Calculated properties

compound	symmetry	method	mean atomic volume [Å³ per atom]	observed
LiFeZnP₂	P4̄m2, tetragonal	r2SCAN meta-GGA	16.6	-
NaLaNiO₄	P4/nmm, tetragonal	r²SCAN+rVV10	12.1	-
MnW₂O₇	R3̄, rhombohedral	r2SCAN meta-GGA	19.8	-
Cs₂NaMoF₆	Fm3̄m, cubic	r²SCANh	17.2	-
ScRh3Si7	R-3c	r2SCAN meta-GGA	14.6	volume 14.56 Å³/atom (diffraction)
Mn₂CoGe	Imm2, orthorhombic	r2SCAN meta-GGA	13.1	-
LiLaSn₂	Cmcm, orthorhombic	DFT (PBE)	25.5	-
RbGeCl3	Pc	r²SCAN+rVV10	30.0	RbGeCl3 (P21/m): volume 30.86 Å³/atom (diffraction)